formula & symmetry & case & functional & computed direct band gap [eV] & experimental value \\
\hline
(010)-oriented monoclinic CsMgInAs$_2$ surface & C2/m & film thickness 8.8 Å & HSE06 & 1.179 & - \\
trigonal Pb$_2$GeBr$_6$ & P$\bar{3}$1m & ultrathin sheet, 4-layer slab & r²SCAN+rVV10 & 2.530 & - \\
(11$\bar{2}$0)-oriented wurtzite gallium monophosphide surface & P6$_3$mc & film thickness 7.7 Å & HSE06@PBE & 2.646 & GaP (P63mc): band gap 2.19 eV (nanostructure, film, 10 K, photoluminescence excitation) \\
SrAg2GeS4 & I222 & (001) surface, 3.8 Å film & HSE06 & 2.943 & - \\
orthorhombic ScPoBr & Pmmn & ultrathin sheet, 1 layer thick & HSE06+D3 & 1.170 & - \\
In4GaP4As & Imm2 & (100) surface, 8.2 Å film & TM & 1.235 & - \\
tetragonal CuCd$_2$InS$_4$ & I$\bar{4}$2m & - & vdW-DF2 & 0.198 & - \\
In3AlAs2Sb2 & P3m1 & (11-20) surface, 4.4 Å film & HISS+SOC & 2.301 & - \\